According to revPBE+D3(BJ), TlPbBr3 in Pm-3m has a second-order elastic constant C44 of 3.21 GPa and a Poisson's ratio (Hill) of 0.332. According to SevenNet-0 (machine-learned potential), Zr3Mn3Bi2 in R32 has a second-order elastic constant C44 of 34.38 GPa. According to r²SCAN+SOC, body-centered tetragonal In has a second-order elastic constant C44 of 8.93 GPa. When it is measured, the C44 is 6.55 GPa (single crystal, 293 K). At the PET-MAD-S 1.6+D3(BJ) (machine-learned potential) level, w-AlN (constrained to the GaN lattice) shows a second-order elastic constant C44 of 108.6 GPa, a Poisson's ratio (Hill) of 0.170, a vL (polycrystal) of 10.05 km s⁻¹, a transverse elastic wave velocity in the polycrystal of 6.337 km s⁻¹ and a Debye temperature from elastic wave velocities of 926.1 K. In experiments on unstrained AlN (P63mc), the Poisson's ratio is 0.25 (ceramic, hot-pressed) and the longitudinal speed of sound is 10.4 km/s. In experiments on unstrained AlN (wurtzite, P63mc), the C44 is 120 GPa (300 K), the transverse speed of sound is 6333 m/s and the Debye temperature is 1150 K. At the MACE-MPA-0 (machine-learned potential) level, wurtzite BP shows a second-order elastic constant C44 of 81.37 GPa. According to RPBE, rock-salt HfN has a second-order elastic constant C44 of 113.0 GPa, a Poisson's ratio (Hill) of 0.258, a vL (polycrystal) of 5.821 km s⁻¹, a transverse elastic wave velocity in the polycrystal of 3.324 km s⁻¹ and a Debye temperature from elastic wave velocities of 482.3 K. Experimentally, HfN (Fm-3m) has a C44 of 150 GPa (rock salt), a Poisson's ratio of 0.28 (sound velocity) and a Debye temperature of 421 K (calorimetric). At the MACE-MPA-0 (machine-learned potential) level, HfMoN2 in P-6 shows a second-order elastic constant C44 of 53.23 GPa, a Poisson's ratio (Hill) of 0.378, a vL (polycrystal) of 5.095 km s⁻¹, a transverse elastic wave velocity in the polycrystal of 2.260 km s⁻¹ and a Debye temperature from elastic wave velocities of 332.5 K. At the MACE-MPA-0 (machine-learned potential) level, Ni9Pt2Co in P4/mmm shows a second-order elastic constant C44 of 128.7 GPa.